First-principles data

- AuInS₂ (R3̄m), under uniaxial strain of +1% in the [0001] direction: PBEsol on HSE06 bands + SOC spherically averaged electron mobility μn (300 K) 303.0 cm² V⁻¹ s⁻¹, electron mobility parallel to the applied stress at 300 K 477.5 cm² V⁻¹ s⁻¹, average electron mobility perpendicular to the stress at 300 K 215.7 cm² V⁻¹ s⁻¹, 300 K hole mobility μp, avg. over crystal directions 29.44 cm² V⁻¹ s⁻¹, hole mobility parallel to the applied stress at 300 K 44.29 cm² V⁻¹ s⁻¹, μp (⊥ stress, avg., 300 K) 22.02 cm² V⁻¹ s⁻¹
- Sr3FeCu2O6 (C2/m), on the lattice of Ca3FeCu2O6: DFT-PBEsol (remark: without LO-TO splitting) highest-frequency Γ mode without LO–TO splitting 614 cm⁻¹
- ScGe₂SbSe₄S (Cm): HSE12+SOC average volume per atom 25.5 Å³/atom
- ZnWN₂ (P6₃mc): r²SCAN+SOC average volume per atom 10.5 Å³/atom
- cubic antiperovskite Sr₃SnO, under uniaxial strain of -0.8% in the [001] direction: DFT-PBEsol lowest ω_opt(Γ) (< 0 if imaginary) 84.23 cm⁻¹
- ceria (CeO2) (Fm-3m), +1% biaxial strain in the (001) plane: DFT-PBEsol average volume per atom 13.3 Å³/atom [measured: unstrained CeO2 (Fm-3m): volume 13.20 Å³/atom (diffraction)]
- Zr₃CuAu₂Ga₃Sn₃ (P1̄), under biaxial strain of -2% in the (010) plane: r²SCAN+SOC near-Fermi-level density of states (DOS, window half-width ≈ 0.4 eV) 0.386 states/eV per atom
- SrCaAuAs (F-43m): DFT-PBEsol B0 52 GPa
- BaCoIn₃ (Pm3̄m): SevenNet-0 (machine-learned potential) B0 58 GPa
- MgY₂Rh₂ (Immm), pressurized to 6 GPa: DFT-PBEsol lowest ω_opt(Γ) (< 0 if imaginary) 119.5 cm⁻¹
- LiLaSe₂ (P3̄m1): hybrid DFT (HSE06) calculated min. direct gap 2.837 eV
- BaCa₂O₃ (Immm): DFT-PBEsol (remark: doubtful) electron effective mass m* 0.52 m_e
- Nb₅VN₃ (Cm): DFT (r2SCAN) near-Fermi-level density of states (DOS, window half-width ≈ 0.4 eV) 0.459 states/eV per atom, max. Γ phonon freq. (computed cell) 611.1 cm⁻¹, formation energy referenced to the P3̄1m phases of Nb₂N and V₂N 35.14 meV per atom
- C15 NbCr2 (Fd-3m), +1.2% uniaxial strain along [110]: hybrid DFT (HSE06) (remark: doubtful: this method may have relaxed the cell to another structure than the given one; without LO-TO splitting) highest-frequency Γ mode without LO–TO splitting 428 cm⁻¹
- Na₃WO₃F₃ (R3), under uniaxial strain of +2.4% in the [0001] direction, other dimensions fixed: DFT (r2SCAN) strain energy per atom 1.686 meV per atom, tension-positive uniaxial stress 1.685 GPa
- VTa₂N₃ (R32), keeping the VW₂N₃ lattice: PBEsol+DMFT largest screened d-shell local moment in the paramagnetic phase 0.028 μB, maximum instantaneous local moment of a d shell 1.635 μB, ratio of the quasiparticle effective mass to the band mass 1.111
- HfO2 (P42/nmc), +3% biaxial strain in the (110) plane, other dimensions held: DFT (r2SCAN) strain energy per atom 26.11 meV per atom, mean in-plane stress σ∥ (positive = tensile) 12.19 GPa
- SnPb₃STeSe₂ (Pmm2), under uniaxial strain of +1% in the [100] direction: DFT (r2SCAN) strain energy per atom 0.537 meV per atom, tension-positive uniaxial stress 0.546 GPa
- Ta₂W₂Al (I4/mmm), keeping the Ta₂W₂Cu lattice: hybrid DFT (HSE06) calculated VBM–CBM gap 0.00 eV
- Sr₂PdCuAs₂ (P6̄m2): hybrid DFT (HSE06) B0 65 GPa
- Pb₃Sn₃SeS₅ (Cm), under biaxial strain of -1.5% in the (100) plane: hybrid DFT (HSE06) calculated min. direct gap 1.253 eV, strain energy per atom 2.102 meV per atom, mean in-plane stress σ∥ (positive = tensile) -0.859 GPa
- omega-phase niobium metal, under uniaxial strain of +1.5% in the [11̄00] direction: r²SCAN+rVV10 average volume per atom 18.7 Å³/atom [measured: unstrained Nb (Im-3m): volume 18.07 Å³/atom (diffraction)]
- strontium hafnium oxide (C2/m): SCAN+rVV10 formation energy -3.66 eV/atom [measured: SrHfO3 (monoclinic): formation enthalpy -1827 kJ/mol, or -3.787 eV/atom]
- AgLi₂AsS₄ (I4̄2m): HLE17 calculated VBM–CBM gap 1.88 eV
- TaPt₆Al (P4/mmm): DFT-PBEsol average volume per atom 15.0 Å³/atom
- Na₈SeS₃ (Pm3̄m): DFT (r2SCAN) crystallographic density Dx 2.111 g cm⁻³, average distance from each atom to its closest neighbor 2.832 Å, cell length a 6.561 Å, mean nearest-neighbour (NN) distance of selenium for a coordination number of 8 2.882 Å, mean nearest-neighbour (NN) distance of sulfur for a coordination number of 8 2.828 Å
- Ga₃In₂Bi₅ (I4̄m2), biaxially strained by +2.4% in the (100) plane, cell otherwise fixed: hybrid DFT (HSE06) calculated VBM–CBM gap 0.00 eV
- lanthanum yttriate (P2₁/m): DFT-PBEsol formation energy -3.47 eV/atom
- pyrite-type cadmium peroxide: DFT (LDA) calculated VBM–CBM gap 1.30 eV
- HfAuIn (F4̄3m): DFT-PBEsol (remark: doubtful) orientationally averaged electronic relative permittivity εr,∞ 21.55, isotropically averaged refractive index n(λ → ∞) 4.642
- La₃Cd₂ (I4/mmm): WC average volume per atom 29.6 Å³/atom
- K6OPo2 (P-3m1): DFT (r2SCAN) lowest ω_opt(Γ) (< 0 if imaginary) 45.35 cm⁻¹, orientationally averaged electronic relative permittivity εr,∞ 4.037, isotropically averaged refractive index n(λ → ∞) 2.009